Computed values

NbNi2 in Immm was studied in DFT (PBEsol) (remark: without LO-TO splitting), where its maximum zone-center phonon frequency (no LO-TO splitting) equals 243 cm⁻¹. Within r2SCAN+rVV10, TiPt3 in I4/mmm is found to have a volume per atom of 15.0 A^3/atom. In experiments on TiPt3 (P-3m1), the volume is 14.61 Å³/atom (diffraction). Within r2SCAN meta-GGA, CaGaN in P4/nmm is found to have a DOS within ~0.2 eV of EF of 0.139 states/eV per atom, a direction-averaged ωp of 4.211 eV, an in-plane Drude plasma frequency of 4.979 eV, a free-carrier plasma energy in the c direction of 1.903 eV, a direction-averaged ρλ of 25.39 10⁻¹⁶ Ω m² and a basal-plane ρλ of 18.47 10⁻¹⁶ Ω m². Within HSE06 hybrid DFT, ZrAuZn4 in P6/mmm ((11-20) biaxial strain, ε = +1.6%) is found to have a volume per atom of 16.7 A^3/atom. Within r2SCAN meta-GGA, Rb3LuBrCl5 in P1 (remark: without LO-TO splitting) is found to have a maximum zone-center phonon frequency (no LO-TO splitting) of 268 cm⁻¹. Rb3NaCuI5 in Imm2 was studied in DFT (PBEsol), where its volume per atom equals 37.7 A^3/atom. Within r2SCAN0, CaHgI2 in R-3m ((11-20) biaxial strain, ε = +4.5%) is found to have a computed direct gap Eg,dir of 5.279 eV. ordered ZnS0.75Te0.25 in Cm was studied in Stillinger-Weber (force field), where its bulk elastic modulus equals 86 GPa.